rhombohedral Y3Ni2Al7 [R-3m, rhombohedral]
functional: r2SCAN meta-GGA
shear modulus G: 71.8 GPa
Young's modulus: 173 GPa
Poisson's ratio ν: 0.21
ρ: 4.42 g/cm^3
modulus of hydrostatic compression: 98.5 GPa
AU: 0.05

tetragonal Mg2MnO4 [P4_122, tetragonal]
functional: r2SCAN+U
shear modulus G: 79.9 GPa
Young's modulus: 207 GPa
Poisson's ratio ν: 0.29
ρ: 3.88 g/cm^3
modulus of hydrostatic compression: 166 GPa
AU: 0.69
lab value: Mg2MnO4 (Fd-3m): density 3630 kg/m³, or 3.63 g/cm³

tetragonal LiBaZr2F11 [I4/m, tetragonal]
functional: r2SCAN meta-GGA
shear modulus G: 32.4 GPa
Young's modulus: 83.3 GPa
Poisson's ratio ν: 0.29
ρ: 4.72 g/cm^3
modulus of hydrostatic compression: 65.4 GPa
AU: 1.5

tetragonal CaLa2SnC [P4/mmm, tetragonal]
functional: r2SCAN meta-GGA
shear modulus G: 45.4 GPa
Young's modulus: 109 GPa
Poisson's ratio ν: 0.20
ρ: 5.44 g/cm^3
modulus of hydrostatic compression: 60.7 GPa
AU: 0.02

MnRuIr6 [P-6m2]
functional: r2SCAN meta-GGA
shear modulus G: 158 GPa
Young's modulus: 409 GPa
Poisson's ratio ν: 0.29
ρ: 19.4 g/cm^3
modulus of hydrostatic compression: 326 GPa
AU: 0.28

orthorhombic V2CrSi [Ama2, orthorhombic]
functional: r2SCAN meta-GGA
shear modulus G: 134 GPa
Young's modulus: 336 GPa
Poisson's ratio ν: 0.25
ρ: 6.19 g/cm^3
modulus of hydrostatic compression: 228 GPa
AU: 0.06

ZrW2O8 [C2/m]
functional: r2SCAN+rVV10
shear modulus G: 31.5 GPa
Young's modulus: 71.9 GPa
Poisson's ratio ν: 0.14
ρ: 6.20 g/cm^3
modulus of hydrostatic compression: 21.7 GPa
AU: 5.1
lab value: ZrW2O8 (P213): bulk modulus 104.3 GPa (0 K, resonant ultrasound); ZrW2O8 (P213): density 5.08 g/cm³

tetragonal CaSc2In3 [P4/mmm, tetragonal]
functional: r2SCAN meta-GGA
shear modulus G: 26.0 GPa
Young's modulus: 67.5 GPa
Poisson's ratio ν: 0.30
ρ: 5.44 g/cm^3
modulus of hydrostatic compression: 56.5 GPa
AU: 4.9

tetragonal Pd7Zn [I4/mmm, tetragonal]
functional: r2SCAN meta-GGA
shear modulus G: 48.9 GPa
Young's modulus: 134 GPa
Poisson's ratio ν: 0.37
ρ: 11.4 g/cm^3
modulus of hydrostatic compression: 179 GPa
AU: 1.4

tetragonal Li2O [P4_2/mnm, tetragonal]
functional: r2SCAN meta-GGA
shear modulus G: 30.5 GPa
Young's modulus: 80.2 GPa
Poisson's ratio ν: 0.31
ρ: 1.77 g/cm^3
modulus of hydrostatic compression: 69.5 GPa
AU: 28
lab value: Li2O (Fm-3m): Young's modulus 140 GPa (ceramic), density 2.013 g/cm³ (given as specific gravity), bulk modulus 82 GPa (300 K, from elastic constants by inelastic neutron scattering)

Sm3Ir2Si2 [Cmcm]
functional: r2SCAN meta-GGA
shear modulus G: 55.0 GPa
Young's modulus: 143 GPa
Poisson's ratio ν: 0.30
ρ: 10.2 g/cm^3
modulus of hydrostatic compression: 117 GPa
AU: 0.14

tetragonal Ba2AgZn3Sb4 [P-4m2, tetragonal]
functional: r2SCAN+rVV10
shear modulus G: 20.1 GPa
Young's modulus: 53.6 GPa
Poisson's ratio ν: 0.34
ρ: 6.75 g/cm^3
modulus of hydrostatic compression: 54.3 GPa
AU: 2.0

CuFe(PO4)2 [R3]
functional: r2SCAN+U
shear modulus G: 45.7 GPa
Young's modulus: 123 GPa
Poisson's ratio ν: 0.35
ρ: 3.64 g/cm^3
modulus of hydrostatic compression: 131 GPa
AU: 0.67

Y3MgAgAu2Al2 [Amm2]
functional: r2SCAN meta-GGA
shear modulus G: 36.9 GPa
Young's modulus: 97.0 GPa
Poisson's ratio ν: 0.31
ρ: 7.25 g/cm^3
modulus of hydrostatic compression: 86.9 GPa
AU: 1.5

monoclinic La3Au4Sn2 [C2/m, monoclinic]
functional: r2SCAN meta-GGA
shear modulus G: 33.8 GPa
Young's modulus: 88.6 GPa
Poisson's ratio ν: 0.31
ρ: 10.4 g/cm^3
modulus of hydrostatic compression: 71.7 GPa
AU: 0.40

YPtCu4 [F-43m]
functional: r2SCAN meta-GGA
shear modulus G: 49.6 GPa
Young's modulus: 134 GPa
Poisson's ratio ν: 0.35
ρ: 10.4 g/cm^3
modulus of hydrostatic compression: 144 GPa
AU: 0.01

hexagonal Y3Mg3PtGa2 [P-62m, hexagonal]
functional: r2SCAN meta-GGA
shear modulus G: 44.0 GPa
Young's modulus: 110 GPa
Poisson's ratio ν: 0.24
ρ: 5.62 g/cm^3
modulus of hydrostatic compression: 71.5 GPa
AU: 0.52

PtCrTaO6 [P42nm]
functional: r2SCAN+U
shear modulus G: 101 GPa
Young's modulus: 266 GPa
Poisson's ratio ν: 0.32
ρ: 8.87 g/cm^3
modulus of hydrostatic compression: 244 GPa
AU: 2.5

triclinic C6H11NO2 [P-1, triclinic]
functional: r2SCAN+rVV10
shear modulus G: 7.2 GPa
Young's modulus: 18.9 GPa
Poisson's ratio ν: 0.31
ρ: 1.43 g/cm^3
modulus of hydrostatic compression: 13.7 GPa
AU: 5.5

hexagonal Sc3NiPd2Sn3 [P-62m, hexagonal]
functional: r2SCAN meta-GGA
shear modulus G: 58.2 GPa
Young's modulus: 149 GPa
Poisson's ratio ν: 0.28
ρ: 7.53 g/cm^3
modulus of hydrostatic compression: 114 GPa
AU: 0.29

orthorhombic Nb4Mo3Fe [Pmmm, orthorhombic]
functional: r2SCAN meta-GGA
shear modulus G: 78.7 GPa
Young's modulus: 209 GPa
Poisson's ratio ν: 0.33
ρ: 9.14 g/cm^3
modulus of hydrostatic compression: 203 GPa
AU: 0.51

hexagonal BaAgP [P-6m2, hexagonal]
functional: r2SCAN+rVV10
shear modulus G: 35.1 GPa
Young's modulus: 87.9 GPa
Poisson's ratio ν: 0.25
ρ: 5.93 g/cm^3
modulus of hydrostatic compression: 57.8 GPa
AU: 0.24

RhZn2 [Cmcm]
functional: r2SCAN meta-GGA
shear modulus G: 68.2 GPa
Young's modulus: 179 GPa
Poisson's ratio ν: 0.32
ρ: 9.63 g/cm^3
modulus of hydrostatic compression: 161 GPa
AU: 0.49

hexagonal La10In3Sn3 [P-62m, hexagonal]
functional: r2SCAN meta-GGA
shear modulus G: 22.0 GPa
Young's modulus: 56.4 GPa
Poisson's ratio ν: 0.28
ρ: 6.21 g/cm^3
modulus of hydrostatic compression: 41.6 GPa
AU: 0.20